Calculations on In2 S1 Se1 in P3̄m1, no. 164 with PBE+D3 yield a computed smallest direct gap of 0.428 eV. Calculations on Cd1 Te2 Zn1 in P3m1, no. 156 with GGA-PBE yield a computed smallest direct gap of 0.660 eV. When bulk Ta2O5 (Amm2) is measured, the band gap is 4.0 eV (powder, diffuse reflectance). Calculations on the (010) face of tantala (Ta₂O₅) in Pmmn, no. 59 (6.5 Å thick) with HSE06@PBE yield a computed smallest direct gap of 4.798 eV. With GGA-PBE, we obtain for Li2Zn2PAs in R3m a computed smallest direct gap of 0.924 eV. With DFT-LDA, we obtain for Hf1 S4 Ti1 in C2/c, no. 15 a computed smallest direct gap of 0.443 eV. Calculations on the (0001) face of beta-germanium(IV) nitride in P6₃/m, no. 176 (7.7 Å thick) with r²SCAN yield a computed smallest direct gap of 1.149 eV. Experimentally, AlN (F-43m) has a smallest direct gap of 5.93 eV (film, spectroscopic ellipsometry). With LAK, we obtain for the (110) face of zinc-blende aluminum nitride (9.3 Å thick) a computed smallest direct gap of 3.494 eV. Measurements on CuAlTe2 (I-42d) find a band gap of 2.06 eV (chalcopyrite, 300 K). Calculations on chalcopyrite copper aluminum telluride with r²SCAN yield a computed smallest direct gap of 1.489 eV.